Simulation summary

r2SCAN run on ZrHfN (space group Pm), (001) biaxial strain, ε = -0.75% finished: atomic volume = 16 Å3/atom
CHGNet 0.3.0 (machine-learned potential) run on NbIr3 (space group Pm-3m) finished: atomic volume = 15 Å3/atom [measured: volume = 14.75 Å³/atom (diffraction)]
PBEsol run on rock-salt LaP (space group Fm-3m), -2.4% biaxial strain in the (001) plane finished: atomic volume = 26 Å3/atom [measured: unstrained LaP (Fm-3m): volume = 27.18 Å³/atom (diffraction)]
MACE-MPA-0 (machine-learned potential) run on fluorite-type magnesium fluoride, under 4 GPa finished: atomic volume = 10 Å3/atom [measured: MgF2 (P42/mnm) at ambient pressure: volume = 10.87 Å³/atom (diffraction)]